{"formula": "perovskite SnCdO3", "xc": "MACE-MPA-0+D3(BJ) (machine-learned potential)", "volume [Å³ per atom]": 12.3}
{"formula": "intermetallic Pd4Cu3InSn", "sg": "Cm", "xc": "r²SCAN", "volume [Å³ per atom]": 14.9}
{"formula": "intermetallic Sc6Ru5Ag", "sg": "Immm", "xc": "SevenNet-0 (machine-learned potential)", "volume [Å³ per atom]": 17.2}
{"formula": "PbSn3Te4 (lead tin telluride)", "sg": "Cmmm", "xc": "r²SCAN", "volume [Å³ per atom]": 33.0}
{"formula": "intermetallic MnRu5Al4", "sg": "P4/mmm", "xc": "PBEsol", "volume [Å³ per atom]": 13.1}
{"formula": "ZrNiGe (zirconium nickel germanide)", "sg": "P63mc", "xc": "r2SCAN+rVV10", "volume [Å³ per atom]": 15.7}
{"formula": "intermetallic ZrNbMn4", "sg": "P-3m1", "xc": "PET-OMat-S (machine-learned potential)", "volume [Å³ per atom]": 13.8}
{"formula": "ε-In2S3", "xc": "PET-OMAD-S (machine-learned potential)", "volume [Å³ per atom]": 22.0, "expt.": "volume 21.83 Å³/atom (diffraction)"}
{"formula": "intermetallic Pd2Au8InSn", "sg": "P-1", "xc": "r²SCAN", "volume [Å³ per atom]": 17.7}
{"formula": "PbSnS2 (lead tin sulfide)", "sg": "Pmmn", "xc": "PET-OMAD-S (machine-learned potential)", "volume [Å³ per atom]": 24.6}
{"formula": "La2TaNbO8 (lanthanum tantalum niobium oxide)", "sg": "Cm", "xc": "PBEsol", "volume [Å³ per atom]": 13.5}
{"formula": "Ni4S", "sg": "P-421c", "xc": "r²SCAN", "volume [Å³ per atom]": 10.9}
{"formula": "W3Se4STe", "sg": "P1", "xc": "HSE06+D3", "volume [Å³ per atom]": 20.8}
{"formula": "HfZrS", "sg": "Imm2", "xc": "PBEsol", "volume [Å³ per atom]": 19.3}
{"formula": "Au3Zn8", "sg": "C2/m", "xc": "PBEsol", "volume [Å³ per atom]": 14.6}
{"formula": "Pb3SnO (lead tin oxide)", "sg": "Pm-3m", "xc": "PBEsol", "volume [Å³ per atom]": 25.0}
{"formula": "Nb3VMo2Si4 (niobium vanadium molybdenum silicide)", "sg": "Amm2", "xc": "HISS", "volume [Å³ per atom]": 14.5}
{"formula": "intermetallic Rh4Cu", "sg": "R-3m", "xc": "PBEsol", "volume [Å³ per atom]": 13.2}
{"formula": "SnZrSSe3", "sg": "P1", "xc": "rVV10", "volume [Å³ per atom]": 26.1}
{"formula": "HfAuN (hafnium gold nitride)", "sg": "Pmmn", "xc": "PET-OMat-S (machine-learned potential)", "remark": "doubtful", "volume [Å³ per atom]": 16.4}
{"formula": "Lu2S2Te", "sg": "Immm", "xc": "PBEsol", "volume [Å³ per atom]": 27.2}
{"formula": "Bi3SbS2Te4", "sg": "Pm", "xc": "r2SCAN+D3(BJ)", "volume [Å³ per atom]": 31.6}
{"formula": "Hf2NbCN2", "sg": "I4mm", "xc": "PBEsol", "volume [Å³ per atom]": 11.4}
{"formula": "Z-phase CrTaN", "sg": "P4/nmm", "xc": "MACE-MPA-0 (machine-learned potential)", "volume [Å³ per atom]": 11.2}